Within PBE0@PBE, the (110) ordered Hf0.5Zr0.5O2 surface in I41/a, No. 88 (5.4 Å film) is found to have a valence band maximum below the vacuum level of 6.82 eV.

A (110) slab of AlAs (aluminum arsenide) (14.1 Å film) was studied in r2SCAN+D3(BJ), where its valence band maximum below the vacuum level equals 5.61 eV. In the lab, AlAs (F-43m) shows an ionisation energy of 6 eV.

The (100) surface of rutile SnO2 in P42/mnm (9.7 Å film) was studied in DFT (r2SCAN), where its valence band maximum below the vacuum level equals 8.44 eV. When SnO2 (rutile, P42/mnm) is measured, the ionisation energy is 8.5 eV.

Within DFT (PBE), the (100) Cd5S2Se2Te surface in I-4m2, No. 119 (6.5 Å film) is found to have a valence band maximum below the vacuum level of 5.29 eV.

Within DFT (r2SCAN), the (11-20) Co2HfSb2Ti surface in R3m, No. 160 (8.4 Å film) is found to have a valence band maximum below the vacuum level of 4.27 eV.

Within SCAN, a sheet of WSSe in R3m (2 layers) (remark: doubtful) is found to have a valence band maximum below the vacuum level of 4.52 eV.

Ga_In^{0} (site 2 of 4) in a sheet of Ga2In4SSe5 (36-atom cell) was studied in HSE06@PBE (remark: doubtful), where its valence band maximum below the vacuum level equals 6.32 eV.

Within HSE06@PBE, the (11-20) ordered MgS0.5Se0.5 surface in R3m, No. 160 (14.2 Å film) is found to have a valence band maximum below the vacuum level of 6.85 eV.

A (100) thin film of YPO4 (yttrium phosphate) (about 10 Å thick, with S for the outermost O) was studied in PBE0@PBE, where its valence band maximum below the vacuum level equals 6.60 eV.

Within hybrid DFT (HSE06), the (11-20) surface of MgCd2ZnS4 in P3m1 (10.0 Å film) is found to have a valence band maximum below the vacuum level of 6.69 eV.

Within DFT (PBEsol), the (010) surface of SnGeO4 in Cmmm (9.8 Å film) is found to have a valence band maximum below the vacuum level of 7.19 eV.

Within DFT (PBE), the (11-20) Cd2IP surface in P3m1, No. 156 (4.3 Å film) is found to have a valence band maximum below the vacuum level of 5.55 eV.